Simulation summary

CeRuCr (Imma) by PET-OMat-S (machine-learned potential) (remark: not the ground state) -> K0 125 GPa
Ag8Al (C2/m) by PET-OMat-S (machine-learned potential) -> shear modulus (VRH average) 22.19 GPa, polycrystalline Young's modulus (Hill) 61.44 GPa, Poisson's ratio (Voigt–Reuss–Hill average) 0.385, speed of sound (longitudinal, polycrystalline) 3.551 km s⁻¹, polycrystalline transverse sound velocity 1.537 km s⁻¹, Debye temperature derived from elastic moduli 199.2 K
Ta4Ge3P (R-3m) by WC -> theoretical bandgap energy 0.0 eV
In5Al2N3Sb4 (R3m) by r2SCAN -> crystal density 5.628 g/cm^3, mean nearest-neighbour distance 2.398 Å, unit-cell edge length a 4.065 Å, unit-cell parameter c 71.58 Å, average of the 4 shortest interatomic distances from the Sb site 2.676 Å
C3H5N3O4 (Cc), under 6 GPa pressure by r2SCAN+D3(BJ) -> average volume per atom 8 Å³/atom; vs lab value: C3H5N3O4 (Cc) at ambient pressure: volume = 9.47 Å³/atom (173 K, diffraction)
HfZrFe4 (P-3m1) by r2SCAN -> net magnetization 1.2 Bohr magnetons per atom
TiIrGe (Pnma) by LDA -> average volume per atom 15 Å³/atom
Ba3GeO5 (P-43m) by PBEsol -> lowest ω_opt(Γ) (< 0 if imaginary) 52.38 1/cm